Calculated properties

At the DFT-PBEsol level, MgZnSe$_2$ in P3m1 (+0.8% biaxial strain in the (0001) plane) shows a static dielectric constant κ of 8.9.
According to DFT-PBEsol, SrBi$_2$O$_6$ in P$\bar{3}$1m (+1.5% uniaxial strain along [0001]) has a lattice parameter a of 5.566 Å, a lattice constant c of 5.426 Å, a density of 6.864 g/cc, a nearest-neighbor distance averaged over all atoms of 2.172 Å, a shortest center-to-vertex distance in the O coordination polyhedron of 2.123 Å and a distance from oxygen to the furthest atom in its first coordination sphere of 2.123 Å. Experimentally, unstrained SrBi2O6 (P-31m) has a = 5.541, c = 5.34 Å (diffraction).
According to MACE-MPA-0+D3(BJ) (machine-learned potential), In2GaAlO6 in P-6m2 (+0.8% uniaxial strain along [0001]) has a strain-induced change in total energy of 0.489 meV/atom and a uniaxial stress (+ tensile, − compressive) of 1.704 GPa.
At the DFT (r2SCAN) level, ScN in P6$_3$mc (on the lattice of InN) (remark: without LO-TO splitting) shows a top zone-centre optical mode of 537 1/cm. Measurements on ScN (Fm-3m) find a highest zone-centre phonon of 340.7 cm⁻¹ (film, spectroscopic ellipsometry).